ScGa3O6 (scandium gallium oxide) (Cm), biaxially strained by +1% in the (001) plane; GGA-PBEsol (remark: doubtful); reciprocal of the direction-averaged inverse hole effective mass 1.159 m_e
cubic BaTiO3 (Pm-3m), -1.5% biaxial strain in the (001) plane; GGA-PBEsol; atomic volume 12 Å3/atom; vs measured: unstrained BaTiO3 (Pm-3m): volume 12.87 Å³/atom (diffraction)
ZrSn2N4 (zirconium tin nitride) (Pm); r²SCAN (remark: doubtful); reciprocal of the direction-averaged inverse hole effective mass 1.548 m_e
ordered Sn0.375Si0.625 (P3m1), lattice parameters set to Ge3Si5 values; GGA-PBE; average DOS within approximately ±0.2 eV of the Fermi level 0.114 states/eV per atom
ordered In0.5Al0.5P0.5As0.5 (P3m1); HSE; theoretical band gap 1.5 eV
NbSnS4 (P-6m2); DFT-LDA; min. optical phonon freq. at Γ (imag. as negative) 38.39 cm-1
CdZnSnO4 (cadmium zinc tin oxide) (Pmma); r²SCAN (remark: doubtful: it includes the strain energy of another functional's geometry); ΔHf -1.6 eV atom⁻¹
AuGaCl4 (C2/m); PBE+D3(BJ); mass per unit volume 4.806 g/cm3; nearest-neighbor distance averaged over all atoms 2.434 Å; a-axis lattice constant 11.67 Å; b 3.559 Å; c-axis lattice parameter 6.955 Å; cell angle beta (conventional cell) 102.3 °
ordered W0.5Mo0.5Te2, atomically thin sheet; r²SCAN; E_vac − E_VBM 5.0 eV
SbAlSeTe2, atomically thin sheet; HSE; theoretical lowest direct band-gap energy E_dir 1.649 eV
WPCl, atomically thin sheet, biaxial strain ε∥ = +4%; HSE06@PBE; theoretical lowest direct band-gap energy E_dir 1.276 eV
Pb2Ge3Si7 (Cm); SevenNet-l3i5 (machine-learned potential); min. optical phonon freq. at Γ (imag. as negative) 35.17 cm-1
TiV (P-6m2); r²SCAN; theoretical band gap 0.0 eV
In2GeSiO7 (Cm), biaxially strained by -2% in the (010) plane; GGA-PBEsol; E(ε) − E(0) 5.007 meV/atom; average in-plane normal stress (+ tensile, − compressive) -3.176 GPa
lithium nickelate (LiNiO2) (P4/mmm); GGA-PBEsol; total magnetic moment per atom 0.0 μB per atom
Ti8N5 (titanium nitride) (P-4m2), biaxially strained by +0.75% in the (100) plane; r²SCAN; c-axis lattice parameter 8.658 Å; mass per unit volume 4.951 g/cm3; nearest-neighbor distance averaged over all atoms 2.058 Å; d_min(N–first shell) 2.012 Å; d_max from N to its first coordination shell 2.223 Å; relative change in the (100) interplanar spacing -0.665 %
CdHgTe2 (P-4m2); PBE0; theoretical band gap 1.1 eV
Sn3As2 (tin arsenide) (Pn-3m); DFT-LDA; average DOS within approximately ±0.2 eV of the Fermi level 0.338 states/eV per atom
Cu2MnGaSe4 (copper manganese gallium selenide) (I-4), biaxially strained by -1.6% in the (001) plane; GGA-PBE; total magnetic moment per atom 0.5 μB per atom
ordered BiTe0.25Se0.75 (R-3m), biaxially strained by +1% in the (0001) plane; GFN1-xTB (tight binding) (remark: doubtful: it relaxed to a cell whose proportions differ from the given one's by over 8%); atomic volume 26 Å3/atom
rutile stannic oxide (P42/mnm), biaxially strained by +0.8% in the (001) plane; r²SCAN; electron effective mass 0.22 m_e; vs measured: unstrained SnO2 (P42/mnm): electron mass 0.3 m_e (density-of-states)
CrRh3 intermetallic (Pm-3m); GGA-PBEsol; average DOS within approximately ±0.2 eV of the Fermi level 0.911 states/eV per atom; mean magnitude of the group velocity on the Fermi surface 4.756 10⁵ m/s; degree of spin polarisation around EF 39.81 %; maximum local spin moment 1.663 μB
V2Mo2O11 (vanadium molybdenum oxide) (R-3m); DFT-LDA (remark: doubtful: it includes the strain energy of another functional's geometry); ΔHf -2.3 eV atom⁻¹
Hf2ZrMoN4 (P3m1), +2.4% uniaxial strain along [11-20]; GGA-PBEsol; mean transverse normal strain -0.519 %